Computed values

Q: What does vdW-DF-C09 give for Cu3VSe3Te (space group R3m)?
A: The cell volume per atom is 21.7 Å³/atom.

Task: estimate the r²SCAN-L result for Cs2NaAsBr6 (space group Fm-3m).
Answer: cell volume per atom 33.8 Å³/atom

Task: estimate the DFT-HSE06 result for ordered Mg0.5Cd0.5S0.25Te0.75 (space group Pmm2).
Answer: cell volume per atom 31.6 Å³/atom

Task: estimate the DFT-r2SCAN result for W2IrNi (space group P4/mmm).
Answer: cell volume per atom 14.0 Å³/atom

Task: estimate the DFT-r2SCAN result for Rb2CuAuO4 (space group Amm2).
Answer: cell volume per atom 20.7 Å³/atom

Q: What does DFT-PBEsol give for ordered CoPSe0.75S0.25 (space group R3)?
A: The cell volume per atom is 13.7 Å³/atom.

Experimentally, unstrained InSb (F-43m) has a volume of 33.98 Å³/atom (diffraction).
Q: What does PET-OMat-S (machine-learned potential) give for indium(III) antimonide-IV (space group Cmcm) (under uniaxial strain of -1.2% in the [100] direction)?
A: The cell volume per atom is 29.1 Å³/atom.

Task: estimate the DFT-r2SCAN result for ZrIrZnIn (space group F-43m).
Answer: cell volume per atom 17.3 Å³/atom

In the lab, unstrained SrV2O6 (Pnma) shows a volume of 12.49 Å³/atom (diffraction).
Task: estimate the DFT-r2SCAN result for strontium metavanadate (SrV2O6) (space group C2/m) ((010) plane strained biaxially by +1.6%).
Answer: cell volume per atom 13.5 Å³/atom

Task: estimate the DFT-PBEsol result for MgCd3S2Se2 (space group R3m) (at 4.5 GPa).
Answer: cell volume per atom 24.1 Å³/atom

Q: What does rMS-RPBEl give for KCa2InBr6 (space group R3)?
A: The cell volume per atom is 38.4 Å³/atom.

Task: estimate the MACE-MPA-0 (machine-learned potential) result for Ga2SeTe2 (space group Cc) (-0.5% biaxial strain in the (010) plane).
Answer: cell volume per atom 30.8 Å³/atom

Q: What does MACE-MPA-0 (machine-learned potential) give for Cr2Ni3Pt3 (space group Fmmm)?
A: The cell volume per atom is 13.4 Å³/atom.

When unstrained CsHgF3 (Pm-3m) is measured, the volume is 19.09 Å³/atom (diffraction).
Task: estimate the PBEsol+D3(BJ) result for cubic perovskite CsHgF3 ((111) plane strained biaxially by -1.2%).
Answer: cell volume per atom 18.1 Å³/atom

In the lab, unstrained Ti3Pt (Pm-3n) shows a volume of 15.91 Å³/atom (diffraction).
Task: estimate the DFT-HSE06 result for Cr3Si-type Ti3Pt ((111) plane strained biaxially by -2%).
Answer: cell volume per atom 15.5 Å³/atom

In the lab, TiSb2 (I4/mcm) shows a volume of 21.51 Å³/atom (293 K, diffraction).
Q: What does DFT-r2SCAN give for titanium diantimonide (TiSb2) (space group P4/nmm)?
A: The cell volume per atom is 22.5 Å³/atom.

Q: What does OFR2 give for HgTlInSnI4 (space group Cm)?
A: The cell volume per atom is 36.9 Å³/atom.

Q: What does r²SCAN+D3(BJ) give for HgSbP (space group Cm)?
A: The cell volume per atom is 28.1 Å³/atom.

Q: What does DFT (LDA) give for ordered MgAs0.5P3.5 (space group P1) ((001) plane strained biaxially by -2%)?
A: The cell volume per atom is 19.0 Å³/atom.

Q: What does DFT-r2SCAN give for K3Ag3P2 (space group R-3m)?
A: The cell volume per atom is 26.4 Å³/atom.

Q: What does DFT-r2SCAN give for TaV3CN (space group Imm2)?
A: The cell volume per atom is 11.8 Å³/atom.

Q: What does DFT-r2SCAN give for BaMgAl (space group I4/mmm) (under uniaxial strain of +2% in the [110] direction)?
A: The cell volume per atom is 32.4 Å³/atom.

When HgTe (F-43m) is measured, the volume is 33.70 Å³/atom (diffraction).
Task: estimate the DFT-PBEsol result for HgTe (space group F-43m).
Answer: cell volume per atom 34.6 Å³/atom

Task: estimate the r²SCAN+rVV10 result for ZrWSeTe3 (space group P3m1).
Answer: cell volume per atom 27.0 Å³/atom

Task: estimate the mBEEF result for Y2SbSe (space group R-3m).
Answer: cell volume per atom 26.9 Å³/atom

Task: estimate the SevenNet-l3i5 (machine-learned potential) result for SrRh2B2N (space group I4/mmm) (5 GPa).
Answer: cell volume per atom 12.7 Å³/atom

Q: What does DFT-PBEsol give for AgCuCdSiTe4 (space group I-4) ((110) plane strained biaxially by +2%)?
A: The cell volume per atom is 29.5 Å³/atom.

When SrPdSn3 (I4mm) is measured, the volume is 25.77 Å³/atom (diffraction).
Q: What does DFT-HSE06 give for SrPdSn3 (space group I4mm)?
A: The cell volume per atom is 26.2 Å³/atom.

Task: estimate the SevenNet-l3i5 (machine-learned potential) result for ordered Hf0.5Ti0.5Zn2 (space group Pmmm).
Answer: cell volume per atom 16.2 Å³/atom

In the lab, YSi2 (P6/mmm) shows a volume of 17.53 Å³/atom (diffraction).
Q: What does DFT-r2SCAN give for ThSi2-type yttrium disilicide (space group I41/amd)?
A: The cell volume per atom is 19.2 Å³/atom.

Task: estimate the DFT-HSE06 result for ordered In0.25Ga0.75As (space group Pmm2) ((010) plane strained biaxially by -0.5%).
Answer: cell volume per atom 24.1 Å³/atom

Q: What does DFT-PBEsol give for IrRhCdGa (space group F-43m)?
A: The cell volume per atom is 14.9 Å³/atom.